Simulation summary

Task: estimate the MACE-MPA-0 (machine-learned potential) result for CdCu2SSe3Sn [Cm].
Answer: volume 24 Å³/atom

Task: estimate the TASK result for CrGe2 [P6222].
Answer: calculated smallest direct gap 0.468 eV

Task: estimate the hybrid DFT (HSE06) result for ZrAsP [P4/nmm].
Answer: calculated band gap 0.0 eV

Task: estimate the DFT (LDA) result for NaScTe2 [P63/mmc] (remark: doubtful).
Answer: static permittivity 21

Q: What does GFN1-xTB (tight binding) give for AlB4N5 [R3m]?
A: The mean electron mass is 2.52 m_e.

Task: estimate the DFT (r2SCAN) result for Mo3Cr5 [P4/mmm].
Answer: calculated band gap 0.0 eV

Task: estimate the HISS+SOC result for AuMgRbS2 [Cmme].
Answer: calculated smallest direct gap 3.177 eV

Task: estimate the DFT (r2SCAN) result for CoNi7 [Fm-3m].
Answer: density of states within about 0.2 eV of the Fermi level 1.020 states/eV per atom, spin polarisation near the Fermi level -76.68 %, shear modulus (Hill average) 107.3 GPa, Young's modulus (Hill average) 275.6 GPa, elastic constant C11 301.9 GPa and elastic constant C12 168.8 GPa

Task: estimate the SOGGA result for HO2PbV [P4/mmm] (remark: not the ground state).
Answer: density of states within about 0.2 eV of the Fermi level 0.522 states/eV per atom, spin polarisation near the Fermi level 8.69 % and largest spin moment on one atom 0.894 μB

Task: estimate the DFT (r2SCAN) result for GaMnRh2 [Fm-3m] (uniaxial [001] strain of -1.5%).
Answer: volume 14 Å³/atom

Task: estimate the DFT (PBEsol) result for AlIn2N3 [I-4m2] ((001)-plane biaxial strain: +1.5%).
Answer: volume 14 Å³/atom

Q: What does DD-PBE0 give for SrCaTe2 [P4/mmm]?
A: The calculated band gap is 2.5 eV.

Task: estimate the M06-2X result for Zr2N2S [P-3m1] (-0.8% uniaxial strain along [0001]).
Answer: calculated smallest direct gap 5.255 eV

Q: What does DFT (PBEsol) give for scandium tantalate [C2/c] ((001)-plane biaxial strain: -3.6%) (remark: without LO-TO splitting)?
A: The top optical phonon is 843 cm-1.

Task: estimate the MACE-MPA-0 (machine-learned potential) result for Mo3V2 [Fmmm].
Answer: volume 15 Å³/atom

Q: What does GW (G0W0 from PBE) give for strontium iodide [R-3m]?
A: The calculated band gap is 5.7 eV.

Q: What does DFT (r2SCAN) give for V4Nb3 [I4/mmm]?
A: The density is 7.450 g/cm³, the mean distance to the nearest neighbour is 2.681 Å, the lattice constant a is 3.127 Å, the lattice constant c is 22.00 Å and the mean distance from the V site to its 8 nearest neighbours is 2.698 Å.

Task: estimate the CHGNet 0.3.0 (machine-learned potential) result for H4Lu2S2Sr [I4/mmm] (uniaxial [100] strain of -0.5%).
Answer: volume 15 Å³/atom

Task: estimate the DFT (r2SCAN) result for AuCdNaS2Se2Si [P1].
Answer: energy of formation -0.7 eV/atom

Q: What does DFT (r2SCAN) give for CaMg6Sc [P-6m2]?
A: The density of states within about 0.2 eV of the Fermi level is 0.742 states/eV per atom.

Task: estimate the PET-OMAD-S (machine-learned potential) result for RhTeY [F-43m].
Answer: energy of formation -1.1 eV/atom

Q: What does MGGAC give for Ga2STe2 [Imm2]?
A: The calculated band gap is 2.3 eV.

Task: estimate the hybrid DFT (HSE06) result for h-magnesium oxide [P63/mmc] (at 2 GPa).
Answer: calculated band gap 5.2 eV
Experiment gives MgO (Fm-3m) at ambient pressure a band gap of 7.8 eV.

Q: What does hybrid DFT (HSE06) give for Al3Co4Si [P4/mmm]?
A: The density of states within about 0.2 eV of the Fermi level is 0.259 states/eV per atom, the spin polarisation near the Fermi level is 17.31 % and the largest spin moment on one atom is 0.877 μB.